Computed values

Crystal & Space group & Theory & Remark & Bulk modulus B [GPa] & measured \\
\hline
Ni2Si & Pnma & AM05 & - & 224 & bulk modulus = 147 GPa (Pbnm, third-order Birch-Murnaghan fit to 75 GPa, X-ray diffraction) \\
rhombohedral BiFeO$_{3}$ & - & HSEsol, Reuss's bound, as under hydrostatic pressure & - & 111 & bulk modulus = 100 GPa (powder, synchrotron XRD in a diamond anvil cell at room temperature) \\
BaMn$_{2}$P$_{2}$ & I4/mmm & r2SCAN+D4 & - & 56 & - \\
YGG (Y$_{3}$Ga$_{5}$O$_{12}$) & - & r2SCAN & - & 176 & bulk modulus = 175 GPa (garnet, single crystal, from measured elastic constants, Brillouin scattering) \\
monoclinic NdPO$_{4}$ & - & HSE06 & - & 121 & bulk modulus = 127 GPa (polycrystal) \\
PbBi2S4 & Pnma & AM05 & it relaxed far from the starting structure & 31 & bulk modulus = 43.9 GPa (galenobismutite, single crystal, single-crystal X-ray diffraction) \\
CsSCN & Pnma & revPBE+D3 & - & 10 & bulk modulus = 13.2 GPa (adiabatic) \\
thenardite-type Cd$_{2}$SiO$_{4}$ & - & PBE, Reuss's bound, as under hydrostatic pressure & - & 101 & bulk modulus = 119.5 GPa (thenardite structure, high-pressure structure refinement) \\